Compound	Space group	Theory	Result	measured
LiSi6S	C2/m	r²SCAN+rVV10	formation energy from the elements -0.31 eV per atom	-
CdCu2MgSb2	P-4m2	r2SCAN meta-GGA	atomic volume 20.4 Å³/atom	-
Pb3TeI3Cl	P-3m1	vdW-DF3-opt2	calculated band gap Eg 1.32 eV	-
Cs2NO3Cl	Cm	HSE06 hybrid DFT	calculated band gap Eg 5.17 eV	-
MgRb2GeCl6	Amm2	r²SCAN+rVV10	formation energy from the elements -1.90 eV per atom	-
PtNa2F6	P321	HSE06 hybrid DFT	calculated Eg^dir 5.06 eV	-
NbTcO6	R3	vdW-DF-cx	magnetic moment per atom 0.00 Bohr magnetons per atom	-
ordered Zr0.5Ti0.5O2	P2/c	HSE06 hybrid DFT	calculated Eg^dir 5.09 eV	Zr0.5Ti0.5O2 (alloy, Pbcn): band gap 3.65 eV (diffuse reflectance at room temperature)